LaGdPt2Bi2 (space group P-4m2)
functional: DFT (r2SCAN)
mean atomic volume: 27 Å³/atom

AuGa2 (space group Fm-3m)
functional: DFT (PBE)
mean atomic volume: 20 Å³/atom
lab value: volume = 18.57 Å³/atom (diffraction)

MgZnScAl$_{3}$O$_{8}$ (space group R3m)
functional: rigid-ion Morse (force field)
mean atomic volume: 10 Å³/atom

palladium nickel silicide PdNiSi$_{2}$ (space group Pmn2$_{1}$)
functional: SevenNet-l3i5 (machine-learned potential)
mean atomic volume: 14 Å³/atom

HgZn3Se4 (space group Cm)
functional: Stillinger-Weber (force field)
mean atomic volume: 24 Å³/atom

Ge$_{9}$Sn$_{2}$Si (space group Cm)
functional: DFT (PBEsol)
mean atomic volume: 24 Å³/atom

Tl$_{3}$VSeS$_{3}$ (space group R3m)
functional: MACE-MPA-0 (machine-learned potential)
mean atomic volume: 28 Å³/atom

ordered Sr$_{0.25}$Ca$_{0.75}$O (space group R-3m)
functional: DFT (PBEsol)
mean atomic volume: 14 Å³/atom

ordered In$_{0.4}$Ga$_{0.4}$Al$_{0.2}$P (space group Cm)
functional: DFT (r2SCAN)
mean atomic volume: 22 Å³/atom

hexagonal GeO$_{2}$
functional: PET-OMAD-S+D3(BJ) (machine-learned potential)
mean atomic volume: 13 Å³/atom
lab value: volume = 13.53 Å³/atom (diffraction)

tantalum vanadium oxide TaVO$_{5}$ (space group P2$_{1}$/m)
functional: DFT-LDA
mean atomic volume: 12 Å³/atom
lab value: TaVO5 (Pnma): volume = 16.19 Å³/atom (diffraction)

ordered Hf$_{0.5}$Zr$_{0.5}$WSi$_{2}$ (space group Pm)
functional: DFT (PBEsol)
mean atomic volume: 15 Å³/atom

HfTi2N3 (space group P-3m1)
functional: PET-OMat-S (machine-learned potential)
mean atomic volume: 10 Å³/atom

yttrium gold germanide YAuGe (space group P6$_{3}$mc)
functional: DFT (PBE)
mean atomic volume: 21 Å³/atom
lab value: volume = 20.52 Å³/atom (diffraction)

rock-salt CaSe
functional: DFT (PBEsol)
mean atomic volume: 25 Å³/atom

YSc2InN4 (space group P2/m)
functional: DFT-LDA
mean atomic volume: 12 Å³/atom

gallium aluminum antimonide Ga$_{2}$AlSb$_{3}$ (space group Imm2)
functional: DFT (PBE)
mean atomic volume: 30 Å³/atom

Zr$_{4}$C$_{3}$N (space group Pm-3m)
functional: MACE-MPA-0 (machine-learned potential)
mean atomic volume: 13 Å³/atom

ordered InSb$_{0.5}$P$_{0.5}$ (space group P-4m2)
functional: DFT (PBEsol)
mean atomic volume: 30 Å³/atom

BaAl2B2O7 (space group R32)
functional: DFT (PBEsol)
mean atomic volume: 15 Å³/atom

scheelite ZrGeO$_{4}$
functional: PET-OMAD-S+D3(BJ) (machine-learned potential)
mean atomic volume: 10 Å³/atom
lab value: volume = 10.41 Å³/atom (diffraction)

ordered VTa$_{0.5}$Nb$_{0.5}$O$_{4}$ (space group Immm)
functional: PET-OMat-S (machine-learned potential)
mean atomic volume: 12 Å³/atom

diamond cubic Si (space group Fd-3m)
functional: DFT (PBEsol)
mean atomic volume: 20 Å³/atom
lab value: volume = 20.02 Å³/atom (diffraction)

B1 HfN
functional: DFT (r2SCAN)
mean atomic volume: 12 Å³/atom
lab value: volume = 11.53 Å³/atom (diffraction)